Simulation summary

Formula	Space group	System	Method	Remark	Result	measured
Ge5C3	P-43m	-	PET-OMat-S (machine-learned potential)	without LO-TO splitting	highest phonon wavenumber at q = 0 (without LO–TO splitting) 594 1/cm	-
Gd6Rh12PdHg4	Im-3m, no. 229	-	PBE+U	-	a 9.676 Å	-
NbGeSb	P4/nmm, no. 129	under uniaxial strain of +3% in the [110] direction	DFT-PBE	-	near-Fermi-level density of states (DOS, window half-width ≈ 0.2 eV) 0.288 states/eV per atom	-
PtNi	R-3m, no. 166	-	DFT-r2SCAN	-	near-Fermi-level density of states (DOS, window half-width ≈ 0.2 eV) 0.643 states/eV per atom; Fermi-surface average of vF 5.486 10⁵ m/s; spin polarization around the Fermi energy -46.35 %; maximum spin magnetic moment on a single atom 0.933 Bohr magnetons	Ni0.5Pt0.5 (alloy, Fm-3m): ordered moment 0.28 μB (for Ni, magnetic diffuse neutron scattering)
cubic SrTiO3	Pm-3m	-3% uniaxial strain along [111]	PW91	-	calculated Eg^dir 1.990 eV	unstrained SrTiO3 (cubic perovskite, Pm-3m): smallest direct gap 3.77 eV (single crystal, 300 K, spectroscopic ellipsometry)
Ta2WN3	P-62m, no. 189	-	DFT-PBE	-	cell volume per atom 11 Å³/atom	-
PbO	-	sheet, +0.5% uniaxial strain along a shortest lattice vector	DFT-r2SCAN	-	minimum optical phonon frequency ω_min at the Γ point (imaginary modes negative) 52.49 1/cm	-
MnSnBi	Fmmm, no. 69	-1.5% isotropic strain within the (010) plane	MACE-MPA-0 (machine-learned potential)	-	cell volume per atom 22 Å³/atom	-
Y2In2AlN5	R-3m	+1% biaxial strain in the (0001) plane	PET-OMAD-S (machine-learned potential)	-	E_strain 2.841 meV/atom; mean biaxial stress (tension positive) 3.619 GPa	-
ZrNBr	-	sheet	DFT (LDA)	-	minimum optical phonon frequency ω_min at the Γ point (imaginary modes negative) 41.01 1/cm	-
Ruddlesden-Popper strontium orthotitanate	I4/mmm, no. 139	-	DFT-PBEsol	-	cell volume per atom 13 Å³/atom	volume 13.58 Å³/atom (diffraction)
tetragonal CsPb2Cl5	I4/mcm, no. 140	-	GLLB-SC	-	calculated band gap 6.2 eV	optical gap 4.27 eV (from a direct Tauc plot, at an unstated temperature, by optical absorption, on a thin single-crystal plate)